Computed values

Within GGA-PBE, the (110) surface of chalcopyrite AgInS2 [I-42d] (6.3 Å film) is found to have an ionization potential (IP) of 5.9 eV.
The (11-20) surface of ZnHgSSe [P3m1] (6.2 Å film) was studied in GGA-PBE, where its ionization potential (IP) equals 5.9 eV.
An isolated sheet of monoclinic In6Se3Te2S [Cm] (layer count 2) was studied in PBE+D3(BJ) (remark: doubtful), where its ionization potential (IP) equals 5.3 eV.
The (010) surface of Cu2SnS3 [Cc] (11.4 Å film) was studied in PBE+D3(BJ), where its ionization potential (IP) equals 4.9 eV. As measured, Cu2SnS3 (Cc) has an ionisation energy of 5.18 eV (powder, photoemission yield spectroscopy).
Within r²SCAN+D4, cubic MgF2(001) surface [Pa-3] (10.0 Å thick layer) is found to have an ionization potential (IP) of 8.7 eV.
Within LDA, orthorhombic Cd2SiO4(010) surface [Pbam] (4.9 Å thick layer) is found to have an ionization potential (IP) of 5.1 eV.
A sheet of Mo2S3Se [P21/m] (1 layer) was studied in rev-vdW-DF2 (remark: doubtful), where its ionization potential (IP) equals 6.2 eV.
An isolated sheet of rhombohedral Bi2SSe2 [R-3m] (layer count 2) was studied in PBE+D3(BJ), where its ionization potential (IP) equals 5.6 eV.